DFT results

Calculations on BaPbSn2O6 [Amm2] (+1% equibiaxial strain in (001), other strain components zero) with DFT-PBEsol (remark: doubtful) yield a hole conductivity effective mass (directional harmonic mean) of 1.438 m_0.

Calculations on Pb3SnS4 [P4/mmm] with PET-OMAD-S (machine-learned potential) yield an enthalpy of formation of -0.53 eV/atom.

With DFT-PBE, we obtain for TaWMoSi6 [Cm] (remark: doubtful: it includes the strain energy of another functional's geometry) an enthalpy of formation of -0.40 eV/atom.

Calculations on Zr2AlN [P63/mmc] (-2% biaxial strain in the (0001) plane) with DFT-PBE yield a lattice strain Δd/d0 of the (0001) planes of 1.532 %.

Calculations on Mg2P2O7 [C2/m] (at the lattice parameters of Mg2As2O7) with DFT-r2SCAN yield an effective mass of electrons of 0.45 m_0.

Calculations on Fe [I4/mmm] with DFT-PBE yield a volume per atom of 10.8 Å3/atom. Experiment gives Fe (Im-3m) a volume of 11.64 Å³/atom (10 K, diffraction).

Calculations on CuAgBr2 [P-4m2] with AM05 yield a calculated band gap of 0.46 eV.

Calculations on CdSnZnO3 [P4mm] with rev-vdW-DF2 yield a mass per unit volume of 6.102 g/cm3, an average distance from each atom to its closest neighbor of 2.135 Å, a lattice parameter a of 3.955 Å, a unit-cell edge length c of 11.99 Å and a ⟨dNN⟩ (Cd site, 4-fold coordination) of 2.246 Å.

Calculations on WSi2C3 [P3m1] with DFT-PBEsol yield an average DOS within approximately ±0.4 eV of the Fermi level of 0.264 states/eV per atom.

With DFT-PBEsol, we obtain for CuInS2 [R-3m] a minimum optical phonon frequency ω_min at the Γ point (imaginary modes negative) of 81.83 cm-1.

Calculations on Ca2TiRuO6 [Pmm2] with DFT (LDA) yield a volume per atom of 11.2 Å3/atom.

With PBE+U, we obtain for MgGd3Ni14 [R3m] a net magnetic moment μ of 0.99 μB/atom.

With r2SCAN+rVV10, we obtain for Ge2BiInS5 [P3m1] a shear modulus (VRH average) of 16.01 GPa, a Hill Young's modulus EH of 42.23 GPa, a C11 of 86.37 GPa, a C12 of 53.59 GPa, a C13 of 24.86 GPa and a C33 of 33.25 GPa.

Calculations on Ba2SbI [P4/mmm] ((001) in-plane biaxial strain of +1.6%) with DFT-PBE yield a lattice parameter a of 5.155 Å, a unit-cell edge length c of 6.998 Å, a mass per unit volume of 4.673 g/cm3, an average distance from each atom to its closest neighbor of 3.499 Å, a shortest Ba–X distance (X in the first shell) of 3.499 Å and a maximum distance from Ba to its first-shell neighbors of 3.645 Å.

Calculations on SrSnBr4 [P4/nmm] (at 1 GPa) with rVV10 yield a hole conductivity effective mass (directional harmonic mean) of 0.974 m_0.

Calculations on Ta3N5 [Imm2] with DFT-PBE yield a volume per atom of 11.5 Å3/atom. When Ta3N5 (Cmcm) is measured, the volume is 12.82 Å³/atom (diffraction).

With revTPSS, we obtain for Ga2NP [P3m1] ((0001) in-plane biaxial strain of -3%) a calculated band gap of 0.00 eV.

Calculations on wurtzite GeC (input structure: wurtzite (B4)) with DFT (LDA) yield a volume per atom of 11.9 Å3/atom.

With DFT-PBE, we obtain for Pt4Zn3Ga3 [P2/m] a mean first-shell distance at the Ga site of 2.795 Å.

With DFT-PBE, we obtain for Li2CaMn3O8 [R-3m] (remark: without LO-TO splitting) a top zone-centre optical mode of 628 cm-1.

With DFT (LDA), we obtain for AgAuSn8 [C222] an average DOS within approximately ±0.2 eV of the Fermi level of 0.464 states/eV per atom.

With DFT-HSE06, we obtain for Sc2BiAlO6 [R3] (at the lattice parameters of Sc2InAlO6) a calculated band gap of 4.00 eV.

With SevenNet-l3i5 (machine-learned potential), we obtain for ZrTa8AlC6 [P-6m2] ((0001) in-plane biaxial strain of +1.6%) a volume per atom of 13.6 Å3/atom.

With DFT-r2SCAN, we obtain for a two-dimensional crystal of ordered Hf0.75Ti0.25SeTe (remark: doubtful) a work function of 4.93 eV.